First-principles data

Formula  Space group  System  Method  Volume per atom [Å3/atom]  expt.
AgInS2  R3m  -  DFT-PBEsol  24.1  AgInS2 (R-3m): volume 19.76 Å³/atom (diffraction)
B1 LaN  -  -  PET-OMat-S (machine-learned potential)  18.7  volume 18.62 Å³/atom (diffraction)
TaNbV4  F-43m  -  DFT-r2SCAN  15.0  -
HfZrSiGeSe8  I-4  1 + 1 superlattice  PET-OMAD-S (machine-learned potential)  21.9  -